DFT results

Crystal & Space group & System & Method & Remark & Result & observed \\
\hline
ZrSiO$_{4}$ & P2$_{1}$/c & - & DFT (r2SCAN) & - & density 5.043 g/cm³; mean distance to the nearest neighbour 1.822 Å; lattice constant a 5.302 Å; lattice constant b 4.581 Å; lattice constant c 5.281 Å; β of the conventional cell 109.7 ° & ZrSiO4 (zircon, I41/amd): density 4.669 g/cm³ (298 K, X-ray diffraction) \\
In5P3As2 & I-4m2 & +1% uniaxial strain along [100] & DFT (LDA) & - & calculated band gap 0.00 eV & In5P3As2 (alloy, F-43m): band gap 0.93 eV (film, 4 K, photoluminescence) \\
wurtzite CdSe & - & under biaxial strain of +1.5% in the (0001) plane, other dimensions fixed & DFT (PBEsol) & - & lowest optical phonon at the zone centre (negative if imaginary) 35.64 cm⁻¹ & - \\
Zn$_{2}$MgWO$_{6}$ & I4/m & - & DFT (r2SCAN) & - & mean electron mass 0.34 electron masses & - \\
ordered AlP$_{0.75}$Sb$_{0.25}$ & Cm & - & DFT (PBEsol) & - & mean distance from the Al site to its 4 nearest neighbours 2.444 Å & - \\
ordered Si$_{0.5}$Ge$_{0.25}$Sn$_{0.25}$ & Pmm2 & - & DFT (PBEsol) & - & volume 23.9 Å³ per atom & - \\
BaCaHf$_{2}$O$_{6}$ & Imm2 & - & DFT (PBE) & doubtful & hole mass (harmonic mean over directions) 2.342 m_e & - \\
BaSrTi$_{2}$O$_{6}$ & Pmm2 & uniaxial strain ε = +2.25% along [100] & vdW-DF-cx & - & mean electron mass 0.58 electron masses & - \\
Au$_{2}$AgIn & P-6m2 & - & DFT (PBE) & - & lattice constant a 3.103 Å; lattice constant c 9.307 Å; density 13.20 g/cm³; mean distance to the nearest neighbour 2.920 Å & - \\
H-phase Ti$_{2}$CS & - & under 4 GPa & DFT (PBE) & - & lattice constant a 3.180 Å; lattice constant c 11.19 Å; density 4.738 g/cm³; mean distance to the nearest neighbour 2.233 Å; shortest distance from S to its first shell of neighbours 2.491 Å; longest distance from S to its first shell of neighbours 2.491 Å & Ti2CS (Ti2CS type, P63/mmc) at ambient pressure: a = 3.209, c = 11.21 Å (298 K), density 4.644 g/cm³ (298 K, theoretical density) \\
InSbSe$_{2}$Te & R3m & with the lattice vectors of BiSbSe$_{2}$Te & DFT (LDA) & - & elastic constant C33 16.61 GPa; elastic constant C44 4.16 GPa; Poisson's ratio (Hill average) 0.338 & - \\
HfSi$_{4}$C$_{5}$ & R3m & - & TPSS & doubtful: it includes the strain energy of another functional's geometry & energy of formation -0.25 eV per atom & - \\